DFT results

PET-OMat-S (machine-learned potential) predicts that CoGeRu3Si3 (#6) has an energy of formation of -0.4 eV per atom.
PBEsol predicts that L10 TiGa (P4/mmm) has a density of states within about 0.2 eV of the Fermi level of 0.708 states/eV per atom and a mean Fermi velocity of 4.216 10⁵ m/s.
PET-MAD-S 1.6 (machine-learned potential) predicts that HfO6RuSr2 (#127) has a volume of 13 Å³ per atom.
PBEsol predicts that Ba2O6SnTi (#225) ((001)-plane biaxial strain: +1.6%, cell clamped out of plane) (remark: without LO-TO splitting) has a top optical phonon of 714 cm⁻¹.
PBEsol gives ordered Ta0.5Nb0.5Co2 (#187) ((0001)-plane biaxial strain: +2.4%, cell clamped out of plane) (remark: doubtful) a largest spin moment on one atom of 1.154 μB.
LDA predicts that V3GeN (Cmcm) (at 5 GPa) has a density of states within about 0.2 eV of the Fermi level of 0.750 states/eV per atom.
PET-OMAD-S+D3(BJ) (machine-learned potential) gives zirconium silicon telluride (#129) (ε_[110] = -1%, uniaxial) a lowest optical phonon at the zone centre (negative if imaginary) of 99.17 cm⁻¹.
r²SCAN gives NiAs-type titanium arsenide (#194) ((0001) in-plane biaxial strain of +0.8%) a density of states within about 0.2 eV of the Fermi level of 0.748 states/eV per atom, a mean Fermi velocity of 3.122 10⁵ m/s, an energy relative to the unstrained cell of 1.159 meV/atom and a mean in-plane stress, positive in tension of 1.217 GPa.
LDA gives Fe2O6SrZr (#123) (under an applied pressure of 6 GPa) a net moment of 0.3 μB per atom.
PBE gives CeVO4 (I41/amd) (+0.8% biaxial strain in the (100) plane) a largest spin moment on one atom of 0.785 μB, an energy relative to the unstrained cell of 1.322 meV/atom and a mean in-plane stress, positive in tension of 2.065 GPa.
PBE predicts that Cd2MgS4Zn (#82) has a lowest optical phonon at the zone centre (negative if imaginary) of 64.64 cm⁻¹, a mean electronic relative permittivity of 5.446 and a long-wavelength refractive index (mean over directions) of 2.334.
vdW-DF-C09 predicts that Hf2O6SnSr (#123) has an energy of formation of -3.2 eV per atom.
PBEsol predicts that AlO6Sc3 (#146) (remark: doubtful) has a mean electron mass of 2.36 electron masses.
EAM (force field) gives Al2Co9Pt (#164) (under an applied pressure of 2.5 GPa) a volume of 12 Å³ per atom.
r²SCAN gives GaInN8Sc2Y4 (#8) ((001) in-plane biaxial strain of -3.6%) a theoretical band gap of 1.0 eV.
r²SCAN gives AlCoMnSi (#216) (ε_[111] = -0.75%, uniaxial) a mean Fermi velocity of 3.505 10⁵ m/s.
PBEsol predicts that marcasite-type copper diselenide ((001)-plane biaxial strain: +1.6%, cell clamped out of plane) has a density of states within about 0.2 eV of the Fermi level of 0.490 states/eV per atom, an energy relative to the unstrained cell of 5.367 meV/atom and a mean in-plane stress, positive in tension of 2.832 GPa.
CHGNet 0.3.0 (machine-learned potential) predicts that BaCu2O2 (#141) has a volume of 17 Å³ per atom. In experiments on it, the volume is 16.48 Å³/atom (diffraction).
PBE predicts that HfNTi (#65) (ε_[001] = +3.6%, uniaxial) has a density of states within about 0.2 eV of the Fermi level of 0.499 states/eV per atom, an energy relative to the unstrained cell of 19.07 meV/atom and a uniaxial stress, positive in tension of 11.40 GPa.
GFN1-xTB (tight binding) predicts that ordered Si0.5Ge0.5 (#160) ((11-20)-plane biaxial strain: +1%, cell clamped out of plane) (remark: doubtful: the gap is so narrow that the bands may be inverted) has a hole mass (harmonic mean over directions) of 0.163 m_e.
PBE gives face-centered cubic ruthenium a bulk modulus of 312 GPa. When Ru (P63/mmc) is measured, the bulk modulus is 320.8 GPa (298 K, isothermal).
MACE-MPA-0 (machine-learned potential) predicts that AlAsGa3Sb3 (#156) ((10-10) in-plane biaxial strain of +2%) has an energy relative to the unstrained cell of 6.918 meV/atom and a mean in-plane stress, positive in tension of 1.905 GPa.
HSE06@PBE predicts that Br2KO8Rb (#160) has a theoretical band gap of 4.9 eV.
GW (G₀W₀@PBE) gives AsClFe (#31) a theoretical band gap of 0.4 eV.
HSEsol predicts that 4H-SnSe2 (P63mc) has a theoretical band gap of 0.7 eV. Experiment gives SnSe2 (CdI2 type, P-3m1) a band gap of 1.03 eV (single crystal, 77 K, indirect, forbidden transitions, phonon energy ignored, optical absorption edge).
PBE+D3(BJ) gives ReS2Se2Ti (#187) an energy of formation of -0.7 eV per atom.
BLYP gives CoNiGe (P3m1) (on the lattice of PdNiGe) a net moment of 0.3 μB per atom.
PBE gives Ba3ZrRuSnO9 (Amm2) a density of states within about 0.4 eV of the Fermi level of 0.205 states/eV per atom and a spin polarisation near the Fermi level of -51.53 %.
PBEsol gives MoN6Ta5 (#187) a volume of 11 Å³ per atom.
MACE-MPA-0 (machine-learned potential) gives CeAuSb2 (P4/nmm) a volume of 25 Å³ per atom.
CHGNet 0.3.0+D3(BJ) (machine-learned potential) predicts that hafnium trisulfide (#11) has a volume of 19 Å³ per atom.
PBEsol gives AlLa2O6Sc (#148) ((0001) in-plane biaxial strain of +1.6%) (remark: doubtful) a mean electron mass of 2.19 electron masses.